Calculations on Sc2NiAg [P4/mmm] with DFT-r2SCAN yield a calculated band gap of 0.00 eV.
Calculations on PdNi2P(001) [Cmcm] (6.5 Å thick layer) with SCAN+rVV10 yield a calculated band gap of 0.00 eV.
Calculations on Y7Pd2Se2(010) [Imm2] (7.6 Å thick layer) with DFT-HSE06 yield a calculated band gap of 0.00 eV.
Calculations on NbPd2(100) [I4/mmm] (6.7 Å thick layer) with DFT-r2SCAN yield a calculated band gap of 0.00 eV.
With DFT-HSE06, we obtain for LaNiCuAl2 [P4/nmm] a calculated band gap of 0.00 eV.
Calculations on In3PAs2(10-10) [P-3m1] (6.8 Å thick layer) with HISS yield a calculated band gap of 0.00 eV. In the lab, bulk In3PAs2 (alloy, F-43m) shows a band gap of 0.7 eV (0 K, transmission edge and photoluminescence).
With DFT-PBEsol, we obtain for Au2Cu [I4/mmm] a calculated band gap of 0.00 eV.
Calculations on Cd5Hg7S10Se2 [Pm] with DFT-PBEsol yield a calculated band gap of 0.00 eV.
Calculations on Y2IrNi [Amm2] with DFT-PBEsol yield a calculated band gap of 0.00 eV.
With DFT (LDA), we obtain for Ir2Rh3Pt2 [C2/m] a calculated band gap of 0.00 eV.
Calculations on RbNa2Bi [Pmmn] with DFT-HSE06 yield a calculated band gap of 0.25 eV.
With DFT-HSE06, we obtain for AuAg2SiSe4(100) [I-42m] (8.7 Å thick layer) a calculated band gap of 0.00 eV.